rhombohedral perovskite KNbO3 / DFT (PBEsol) (remark: without LO-TO splitting) / top optical phonon: 567 cm⁻¹ [experiment: highest zone-centre phonon = 600 cm⁻¹ (A1(TO) frequency)]
ZrSnO4 [I-4m2] / r2SCAN meta-GGA (remark: without LO-TO splitting) / top optical phonon: 713 cm⁻¹
Mo3Cr [Pm-3n] / PET-OMAD-S (machine-learned potential) (remark: without LO-TO splitting) / top optical phonon: 290 cm⁻¹
BeZn2Te3 [P3m1, No. 156], at a pressure of 1 GPa / PET-MAD-S 1.6+D3(BJ) (machine-learned potential) (remark: without LO-TO splitting) / top optical phonon: 472 cm⁻¹
orthorhombic ZnGeN2 [Pna21], -1% uniaxial strain along [100] / DFT (PBEsol) (remark: without LO-TO splitting) / top optical phonon: 764 cm⁻¹ [experiment: unstrained ZnGeN2 (Pna21): highest zone-centre phonon = 785.9 cm⁻¹ (single crystal, polarized micro-Raman)]
tetrataenite (NiFe), strained +3.6% in shear between [001] and [100] / HSE06 hybrid DFT (remark: without LO-TO splitting) / top optical phonon: 263 cm⁻¹
Sc3IrIn2Al3 [P-62m] / DFT (PBEsol) (remark: without LO-TO splitting) / top optical phonon: 370 cm⁻¹
Zr2TiRh3 [P4/mmm, No. 123] / PET-OMat-S (machine-learned potential) (remark: without LO-TO splitting) / top optical phonon: 235 cm⁻¹
In2S3 [Imm2], +2% uniaxial strain along [100] / DFT (PBEsol) (remark: without LO-TO splitting) / top optical phonon: 348 cm⁻¹ [experiment: unstrained In2S3 (beta, I41/amd): highest zone-centre phonon = 368 cm⁻¹ (300 K, Raman)]
Ti3In5 [Pmmm, No. 47] / r2SCAN meta-GGA (remark: without LO-TO splitting) / top optical phonon: 268 cm⁻¹
Sn5GeSi3C [Cm], at 1 GPa / r2SCAN meta-GGA (remark: without LO-TO splitting) / top optical phonon: 555 cm⁻¹
InY2Ag [P4/mmm, No. 123] / DFT-LDA (remark: without LO-TO splitting) / top optical phonon: 158 cm⁻¹